Computed values

Al2PSb [R-3m]
functional: SCAN
remark: doubtful
mean Fermi velocity: 10.77 10⁵ m/s

trigonal BiCuAg2 [P3m1, No. 156]
functional: DFT (PBE)
remark: doubtful
mean Fermi velocity: 8.255 10⁵ m/s

B2 LiAu
functional: PBE+D4
remark: doubtful
mean Fermi velocity: 11.36 10⁵ m/s

KLaH2 [P-3m1]
functional: DFT (PBE)
mean Fermi velocity: 2.784 10⁵ m/s

hexagonal CdAu [P-6m2, No. 187]
functional: r2SCAN meta-GGA
remark: doubtful
mean Fermi velocity: 12.81 10⁵ m/s

hexagonal SiGe [P63/mmc, No. 194]
functional: PBE+SOC
mean Fermi velocity: 11.66 10⁵ m/s
energy relative to the Pmm2 structure: 319.6 meV/atom

rhombohedral HfSiGe2 [R3m, No. 160]
functional: LDA+SOC
mean Fermi velocity: 2.064 10⁵ m/s

TaSi [P63/mmc]
functional: optB88-vdW
remark: doubtful
mean Fermi velocity: 3.711 10⁵ m/s

rock-salt silver fluoride
functional: DFT (PBEsol)
mean Fermi velocity: 2.137 10⁵ m/s

hcp Ir [P63/mmc], at 10 GPa
functional: DFT (PBEsol)
remark: doubtful
mean Fermi velocity: 5.611 10⁵ m/s

B2 CoAl [Pm-3m]
functional: r2SCAN meta-GGA
remark: doubtful
mean Fermi velocity: 2.980 10⁵ m/s

tetragonal ZnPdMg2 [P4/mmm, No. 123], +1% uniaxial strain along [001], other dimensions held
functional: revTPSS
remark: doubtful
mean Fermi velocity: 9.437 10⁵ m/s

cubic Co2FeSi [Fm-3m, No. 225]
functional: DFT (PBEsol)
mean Fermi velocity: 2.688 10⁵ m/s
largest spin moment on one atom: 2.683 μB
expt.: ordered moment 2.6 μB (L2_1 full Heusler, for Fe, 300 K, XMCD at L2)

hexagonal PbMg [P-6m2, No. 187]
functional: LDA+SOC
remark: doubtful
mean Fermi velocity: 10.64 10⁵ m/s

trigonal titanium disulfide [P-3m1, No. 164], +1.5% biaxial strain in the (0001) plane, other dimensions held
functional: PBE+D3(BJ)
mean Fermi velocity: 2.972 10⁵ m/s
energy relative to the unstrained cell: 3.741 meV/atom
mean in-plane stress, positive in tension: 2.498 GPa

hexagonal ZrHfN2 [P-6m2, No. 187], -3% biaxial strain in the (0001) plane, other dimensions held
functional: rSCAN
remark: doubtful
mean Fermi velocity: 5.100 10⁵ m/s

Se [C2/m], at 6 GPa
functional: DFT-LDA
mean Fermi velocity: 6.570 10⁵ m/s

cubic PbCdMg2 [F-43m, No. 216]
functional: LAK
remark: doubtful
mean Fermi velocity: 9.091 10⁵ m/s

hexagonal zirconium nitride [P63/mmc, No. 194]
functional: DFT (PBE)
remark: doubtful
mean Fermi velocity: 4.613 10⁵ m/s

hcp magnesium [P63/mmc, No. 194], at 1.5 GPa
functional: LDA (VWN)
mean Fermi velocity: 10.03 10⁵ m/s

orthorhombic Ag3Co [Pmm2, No. 25], +3% uniaxial strain along [100]
functional: SCAN
remark: doubtful
mean Fermi velocity: 6.738 10⁵ m/s

trigonal MoTiN2 [P-3m1, No. 164]
functional: DFT (PBE)
mean Fermi velocity: 3.653 10⁵ m/s

tetragonal NiPdFe2 [P4/mmm, No. 123]
functional: vdW-DF-C09
remark: doubtful
mean Fermi velocity: 4.831 10⁵ m/s

L12 Mg3In [Pm-3m]
functional: DFT (PBE)
remark: doubtful
mean Fermi velocity: 10.49 10⁵ m/s

tetragonal NiPt2Ru [P4/mmm, No. 123]
functional: DFT (PBE)
remark: doubtful
mean Fermi velocity: 2.598 10⁵ m/s

cubic iron platinum [Pm-3m, No. 221]
functional: DFT (PBEsol)
remark: not the ground state
mean Fermi velocity: 3.138 10⁵ m/s
spin polarisation near the Fermi level: -81.48 %
elastic constant C11: 123.7 GPa
elastic constant C12: 267.7 GPa
elastic constant C44: 100.4 GPa
largest spin moment on one atom: 2.968 μB
expt.: FePt (CuAuI type, P4/mmm): ordered moment 2.8 μB (for Fe, 300 K, ordered, moment parallel to c, neutron diffraction)

hexagonal BiSnAu2 [P-6m2, No. 187]
functional: DFT (PBE)
remark: doubtful
mean Fermi velocity: 8.272 10⁵ m/s

cubic Ga3Y [Pm-3m, No. 221]
functional: r2SCAN meta-GGA
remark: doubtful
mean Fermi velocity: 7.992 10⁵ m/s

trigonal MoSiC2 [P3m1, No. 156], +3% biaxial strain in the (10-10) plane
functional: r2SCAN meta-GGA
mean Fermi velocity: 3.563 10⁵ m/s
energy relative to the unstrained cell: 28.55 meV/atom
mean in-plane stress, positive in tension: 12.59 GPa

L12 trinickel silicide, -1% biaxial strain in the (001) plane
functional: AM05
mean Fermi velocity: 1.687 10⁵ m/s
energy relative to the unstrained cell: 1.855 meV/atom
mean in-plane stress, positive in tension: -3.156 GPa

cubic neodymium monoselenide [Fm-3m, No. 225], on the lattice of NdTe
functional: LDA (VWN)
mean Fermi velocity: 0.282 10⁵ m/s
spin polarisation near the Fermi level: 97.25 %
largest spin moment on one atom: 3.609 μB
expt.: unstrained NdSe (cubic, Fm-3m): ordered moment 1.57 μB (for Nd, 4.2 K)

tetragonal indium bismuthide [P4/nmm, No. 129], +2.4% uniaxial strain along [001], other dimensions held
functional: DFT (PBE)
remark: doubtful
mean Fermi velocity: 6.435 10⁵ m/s